First-principles data

tin monoxide (space group Pmn21) by LDA => average volume per atom 17.3 Å³ per atom; vs measured: SnO (P4/nmm): volume = 17.48 Å³/atom (diffraction)
diamond-cubic tin by r²SCAN => average volume per atom 35.4 Å³ per atom; vs measured: volume = 34.19 Å³/atom (diffraction)
HfSiO4 (space group Cmmm) by PBEsol+U => average volume per atom 10.1 Å³ per atom; vs measured: HfSiO4 (I41/amd): volume = 10.73 Å³/atom (diffraction)
SnGe (space group I-4m2), at 6 GPa by GFN1-xTB (tight binding) => average volume per atom 18.9 Å³ per atom
Ba2AsTaO6 (space group Fm-3m) by TPSS => average volume per atom 14.4 Å³ per atom
SnTiS4 (space group P-3m1), biaxial ε_∥ = +0.8%, (0001) plane by SevenNet-0+D3(BJ) (machine-learned potential) => average volume per atom 20.4 Å³ per atom
GaInSeTe (space group Fmmm), biaxial ε_∥ = +0.75%, (001) plane by PET-MAD-S 1.6 (machine-learned potential) => average volume per atom 29.0 Å³ per atom
Cd5S2Se2Te (space group R-3m) by PET-OMat-S (machine-learned potential) => average volume per atom 23.5 Å³ per atom
MoCrCN (space group P-6m2), at p = 8 GPa by r²SCAN => average volume per atom 9.0 Å³ per atom
α-cadmium indium selenide, biaxial ε_∥ = +1%, (001) plane by r²SCAN => average volume per atom 29.6 Å³ per atom
NiK4As2 (space group Cmcm) by GGA-PBE => average volume per atom 32.8 Å³ per atom
ZnHgCd2Se4 (space group Cm), biaxial ε_∥ = +2%, (001) plane by GGA-PBE => average volume per atom 28.8 Å³ per atom
NbHfCN (space group P21/m) by r2SCAN+D3(BJ) => average volume per atom 11.4 Å³ per atom
yttrium orthoaluminate (space group R-3c), biaxial ε_∥ = -1.5%, (0001) plane by GGA-PBE => average volume per atom 10.1 Å³ per atom; vs measured: unstrained YAlO3 (P63/mmc): volume = 12.34 Å³/atom (diffraction)
Nb2HfN3 (space group I4/mmm), under uniaxial strain of -1% in the [001] direction by PET-MAD-S 1.6 (machine-learned potential) => average volume per atom 11.1 Å³ per atom
Pb5S3Te2 (space group I4/mmm) by r²SCAN => average volume per atom 29.9 Å³ per atom
Ge3SiO8 (space group C2/m) by MACE-MPA-0 (machine-learned potential) => average volume per atom 9.3 Å³ per atom
Ag2V3S6Te (space group P-62m), -2.4% uniaxial strain along [1-100] by GGA-PBEsol => average volume per atom 16.7 Å³ per atom; vs measured: unstrained Ag2V3S6Te (P-62m): volume = 17.74 Å³/atom (293 K, diffraction)
ordered Sn0.5Si0.5O2 (space group C2) by LDA => average volume per atom 17.3 Å³ per atom
CrW7 (space group C2/m) by GGA-PBE => average volume per atom 15.6 Å³ per atom
ordered Sn0.0625Si0.25Ge0.6875 (space group Pm), biaxial ε_∥ = +2%, (010) plane by GGA-PBE => average volume per atom 24.5 Å³ per atom
HgCdSTe (space group P3m1), under uniaxial strain of +2.4% in the [0001] direction by GGA-PBEsol => average volume per atom 29.7 Å³ per atom
wurtzite gallium nitride, under uniaxial strain of -2.4% in the [1-100] direction by Stillinger-Weber (force field) => average volume per atom 11.4 Å³ per atom; vs measured: unstrained GaN (P63mc): volume = 11.52 Å³/atom (diffraction)
fcc niobium by rev-vdW-DF2 => average volume per atom 18.6 Å³ per atom; vs measured: Nb (Im-3m): volume = 18.07 Å³/atom (diffraction)
Ga4TeSeS2 (space group Ama2) by r²SCAN => average volume per atom 24.0 Å³ per atom
Si2GeO6 (space group C222) by GGA-PBE => average volume per atom 14.9 Å³ per atom
germanium carbide (space group Pm), under uniaxial strain of +1% in the [100] direction by GGA-PBE => average volume per atom 12.9 Å³ per atom
ordered Hf0.5Zr0.5Se2 (space group Cmmm) by GGA-PBEsol => average volume per atom 25.6 Å³ per atom
Mn4Ho2Si5 (space group Ibam) by GGA-PBE => average volume per atom 14.6 Å³ per atom
SnZrCaPbO6 (space group F-43m) by GGA-PBE => average volume per atom 14.0 Å³ per atom
Pb2SbCl (space group P3m1) by PET-MAD-S 1.6 (machine-learned potential) => average volume per atom 37.0 Å³ per atom
TaBiCs4Cl12 (space group P-3m1) by GGA-PBE => average volume per atom 37.7 Å³ per atom